First-principles data

r2SCAN gives substitutional indium on the mercury site (site 2 of 2) in MgHg2Zn3Te6 [P3m1] (1 of 8 replaced) a computed largest gap near EF of 0.601 eV and a computed ε(lowest unoccupied) − ε(highest occupied) of 0.000 eV. PBEsol gives the neutral hydrogen interstitial in K2RuO2F4 [C2/m] (36-atom host supercell) (remark: doubtful) a computed largest gap near EF of 0.359 eV. LC-ωPBE predicts that a neutral P interstitial in In2Al3P2As3 [C2] (30-atom cell) has a computed largest gap near EF of 5.262 eV, a computed ε(lowest unoccupied) − ε(highest occupied) of 5.262 eV, a net spin magnetisation per cell of 1 μ_B and a maximum spin magnetic moment on a single atom of 0.346 μ_B. HSEsol gives substitutional copper on the silver site (next to 3 Te) in Rb2Ag2SeTe [P-6m2] (1 of 8 replaced) a computed largest gap near EF of 0.699 eV and a computed ε(lowest unoccupied) − ε(highest occupied) of 0.699 eV. r2SCAN0 predicts that CsAgCl2 [P4/nmm] has a computed largest gap near EF of 4.771 eV and a computed ε(lowest unoccupied) − ε(highest occupied) of 4.771 eV. Experiment gives CsAgCl2 (Cmcm) an optical gap of 4.17 eV (powder, UV-vis spectrum). M05-2X predicts that SrGaAlS4 [P4/nbm] has a computed largest gap near EF of 6.401 eV and a computed ε(lowest unoccupied) − ε(highest occupied) of 6.401 eV. LC-ωPBE predicts that a neutral native phosphorus interstitial in CaGeP2O8 [C2/c] (48-atom host supercell) (remark: doubtful) has a computed largest gap near EF of 7.466 eV. HSE06 predicts that substitutional oxygen on the nitrogen site (site 2 of 8) in InAl3N4 [Pm] (1 of 16 replaced) has a computed largest gap near EF of 1.783 eV, a computed ε(lowest unoccupied) − ε(highest occupied) of 0.477 eV, a net spin magnetisation per cell of 1 μ_B and a maximum spin magnetic moment on a single atom of 0.110 μ_B. r2SCAN+D4 gives a neutral Ba interstitial in Ba4SrAu2O8 [I4/mmm] (30-atom cell) a computed largest gap near EF of 1.107 eV and a computed ε(lowest unoccupied) − ε(highest occupied) of 0.000 eV. PBE0-1/3 gives substitutional bromine on the sulfur site (site 3 of 5) in Zr2Sn3S5Se5 [P3m1] (1 of 15 replaced) (remark: doubtful) a computed largest gap near EF of 0.979 eV, a net spin magnetisation per cell of 0.500 μ_B and a maximum spin magnetic moment on a single atom of 0.103 μ_B. HSE06 predicts that substitutional gallium on the tin site in BaSnO3 [Imma] (1 of 6 replaced) has a computed largest gap near EF of 2.300 eV and a computed ε(lowest unoccupied) − ε(highest occupied) of 0.000 eV. In experiments on undoped BaSnO3 (perovskite, Pm-3m), the band gap is 3.1 eV. Hartree-Fock gives PbCdSn2Se4 [P-1] a computed largest gap near EF of 5.359 eV and a computed ε(lowest unoccupied) − ε(highest occupied) of 5.359 eV.